Calculated properties

| Compound | Symmetry | Case | Theory | Remark | Result | expt. |
|---|---|---|---|---|---|---|
| Ca2RuH6 | Fm-3m, no. 225 | - | r²SCAN | - | maximum zone-centre phonon frequency ω_max of the modelled cell 1858 cm^-1 | - |
| MoSi2-type Au2Al | - | (110) biaxial strain, ε = +1% | r²SCAN | - | out-of-plane strain normal to (110) -1.218 % | - |
| Heusler MgNi2In | Fm-3m | - | PET-OMat-S (machine-learned potential) | - | ΔH_f -0.2 eV/atom | - |
| ruthenium aluminide | R-3m, no. 166 | - | AM05 | - | average volume per atom 13 Å^3/atom | RuAl (Pm-3m): volume = 13.39 Å³/atom (diffraction) |
| ordered LaP0.25As0.25Sb0.5 | P2/m, no. 10 | uniaxial strain ∥ [001]: +0.5% | HISS+SOC | - | average volume per atom 32 Å^3/atom | - |
| Ti2VC2Si | P3m1 | - | PBEsol | - | bulk modulus B_0 211 GPa | - |
| α-VIr | Cmmm | -0.5% uniaxial strain along [100] | SevenNet-l3i5 (machine-learned potential) | doubtful: it relaxed to a cell whose proportions differ from the given one's by over 8% | E_strain 0.039 meV/atom; σ (uniaxial, tension positive) -0.202 GPa | - |
| CuSn2GaO4 | C2/m | +2% uniaxial strain along [001] | PBEsol | - | E_strain 2.887 meV/atom; σ (uniaxial, tension positive) 3.317 GPa | - |
| ordered Mg0.4Zn0.6S0.8Te0.2 | R3m, no. 160 | - | r²SCAN | doubtful | c-axis lattice thermal conductivity at 300 K 3.458 W m-1 K-1 | - |
| dicobalt boride | I4/mcm, no. 140 | (001) biaxial strain, ε = +1.6% | HSE06 | - | net magnetization 1.0 μB per atom | unstrained Co2B (Al2Cu type, I4/mcm): saturation moment per atom = 0.507 μB (bulk magnetic measurements) |
| Rb2SrCdCl6 | Fm-3m | - | r2SCAN+D3(BJ) | - | average volume per atom 31 Å^3/atom | - |
| Cu2Ga3 | P-3m1, no. 164 | uniaxial strain ∥ [0001]: +0.75% | r²SCAN | without LO-TO splitting | maximum zone-center phonon frequency (no LO-TO splitting) 224 cm^-1 | - |
| cesium nitrite | C2, no. 5 | - | SevenNet-0+D3(BJ) (machine-learned potential) | - | bulk modulus B_0 17 GPa | - |
| stannite-type CuMn2InSe4 | - | (001) biaxial strain, ε = -2.25% | SevenNet-0 (machine-learned potential) | - | lowest zone-centre optic mode frequency (negative when imaginary) 52.63 cm^-1 | - |
| Pb6SnTe7 | R-3m | - | PET-MAD-S 1.6 (machine-learned potential) | - | bulk modulus B_0 38 GPa | - |
| zinc blende ZnTe | - | - | GW (G0W0 from PBEsol) | - | theoretical direct gap E_g,dir 2.142 eV | band gap = 2.28 eV (cubic, 300 K, direct) |
| copper zinc silicon sulfide | Pc, no. 7 | (100) biaxial strain, ε = +2.4% | PBEsol | - | static dielectric constant ε_0 10 | - |
| ordered Ba0.5Ca0.5As | P-6m2, no. 187 | uniaxial strain ∥ [1-100]: +2% | LDA | - | E_strain 2.155 meV/atom; σ (uniaxial, tension positive) 1.193 GPa | - |
| Fe8Co2GaSn | I4/mmm, no. 139 | - | HSE06 | doubtful: it relaxed to a cell whose proportions differ from the given one's by over 8% | ΔH_f -0.1 eV/atom | - |
| ordered Sn0.25Ge0.25Si0.5O2 | Cmmm, no. 65 | - | LMBJ | - | orientationally averaged effective hole mass (harmonic average) 1.624 m₀ | - |
| GaAsSSe3 | P1, no. 1 | - | HSE06 | - | average volume per atom 28 Å^3/atom | - |
| In2AlP3 | P3m1, no. 156 | - | PET-OMAD-S (machine-learned potential) | - | average volume per atom 24 Å^3/atom | - |
| Pt2Pd3 | I4/mmm, no. 139 | (110) biaxial strain, ε = +1.5% | LDA | - | near-Fermi-level density of states (DOS, window half-width ≈ 0.2 eV) 1.972 states/eV per atom | - |
| Hf3PtSe6Te2 | P2/m, no. 10 | - | mBEEF | doubtful: it includes the strain energy of another functional's geometry | ΔH_f -1.1 eV/atom | - |
| Mg3HfZrTiN6 | C2 | - | optPBE-vdW | - | average volume per atom 11 Å^3/atom | - |
| SrMgNBr | R-3m | - | r2SCAN+D3(BJ) | - | ⟨ε_∞⟩ 4.820; direction-averaged n(0) 2.196; refractive index difference n_e − n_o -0.031 | - |
| B19 TiPt | Pmma | - | HSE06 | - | lowest zone-centre optic mode frequency (negative when imaginary) 75.56 cm^-1 | - |
| ordered Na0.5Li0.5InTe2 | I-4, no. 82 | - | PBEsol | without LO-TO splitting | maximum zone-center phonon frequency (no LO-TO splitting) 276 cm^-1 | - |
| HgGaAlTe4 | I-4, no. 82 | - | PET-OMAD-S+D3(BJ) (machine-learned potential) | - | ΔH_f -0.2 eV/atom | - |
| CsPdBr3 | C2/m | +4.5% biaxial strain in the (100) plane, other dimensions held | M06-SX | - | theoretical direct gap E_g,dir 3.206 eV | - |
| Rb2MgI3Cl | Immm, no. 71 | - | r2SCAN+D3(BJ)-ATM | - | effective mass of electrons 0.45 m₀ | - |
| BaAgSeF | P4/nmm | +3% uniaxial strain along [100] | r²SCAN | - | average volume per atom 23 Å^3/atom | - |